HSE12 predicts that ordered Hf2Fe2IrRhAl1.5In0.5 (Fmm2, #42) has a calculated band gap Eg of 1.3 eV. PBEsol+DMFT predicts that Ni2PdPt2Fe5 (Pmmm, #47) has a calculated band gap Eg of 0.0 eV. vdW-DF2 predicts that In3CuRh2La3(10-10) surface (P-62m, #189) (thickness t = 13.0 Å) has a calculated band gap Eg of 0.0 eV. DFT (LDA) predicts that TaNbSn (I4mm) has a calculated band gap Eg of 0.0 eV. WC predicts that Al3RhRu2(10-10) surface (P-3m1, #164) (thickness t = 18.2 Å) has a calculated band gap Eg of 0.0 eV. HISS predicts that Pd4RhSc5(110) surface (P4/mmm, #123) (thickness t = 9.2 Å) has a calculated band gap Eg of 0.0 eV. hybrid DFT (HSE06) predicts that CoIr2W (Ama2, #40) has a calculated band gap Eg of 0.0 eV. LDA+SOC gives V2MoGe6 (C222) a calculated band gap Eg of 0.0 eV. DFT (r2SCAN) predicts that the (10-10) surface of La3Pd6Zn2Al (P-3m1) (9.8 Å film) has a calculated band gap Eg of 0.0 eV. r2SCAN+rVV10+SOC gives PdLaSi(11-20) surface (P6_3/mmc, #194) (thickness t = 8.4 Å) a calculated band gap Eg of 0.0 eV. HSE06+D3(BJ) predicts that a sheet of HfSTe (P2/m) (2 layers) has a calculated band gap Eg of 0.0 eV. EV93 gives ZnCN2(110) surface (I-42d, #122) (thickness t = 6.2 Å) (remark: doubtful: the cells may differ in a second way, such as a distortion that only some of them made, so their differences needn't come from the stated change) a calculated band gap Eg of 3.6 eV. Measurements on bulk ZnCN2 (I-42d) find a band gap of 4.32 eV (indirect gap).